r2SCAN predicts that a neutral Mg vacancy in BaMg2Au2 in I4/mmm (25-atom cell, from the pure elements) has a defect formation energy of 1.1 eV.

HSE06 predicts that monoclinic CoPt$_2$Si$_3$ in P2$_1$/m (remark: doubtful: it includes the strain energy of another functional's geometry) has a ΔE$_f$ of -0.6 eV per atom.

r2SCAN predicts that the Zr$_{Hf}$ defect in rhombohedral Hf$_2$GaAl$_3$ in R$\bar{3}$m (sublattice concentration 1/8) has an energy of substitution of -0.3 eV.

PBEsol+DMFT gives the Pd$_{Ni}$ defect in cubic Mg$_3$NiO$_4$ in Pm$\bar{3}$m (sublattice concentration 1/8) a largest screened d-shell local moment in the paramagnetic phase of 1.876 μ_B and an instantaneous d-shell moment (maximum over sites) of 1.908 μ_B.

spline MEAM (force field) gives Ta in P63/mmc a mean atomic volume of 19 Å³ per atom. As measured, Ta (P-421m) has a volume of 18.34 Å³/atom (diffraction).

LDA gives beta-BeO a mean atomic volume of 7 Å³ per atom. When BeO (P42/mnm) is measured, the volume is 6.97 Å³/atom (diffraction).

r²SCAN+rVV10 predicts that the Ca$_{Mg}$ defect in wurtz-stannite MgCu$_2$SiSe$_4$ (sublattice concentration 1/8) has a calculated max. energy gap near E$_F$ of 1.325 eV and a calculated HOMO-LUMO gap of 1.325 eV.

PBEsol gives the Ga$_{Fe}$ defect (site 3 of 3) in trigonal Ba$_3$TiFe$_2$O$_9$ in P$\bar{3}$m1 (sublattice concentration 1/4) a total spin moment per cell of 11 μ_B and a largest local magnetic moment (spin contribution) of 3.941 μ_B.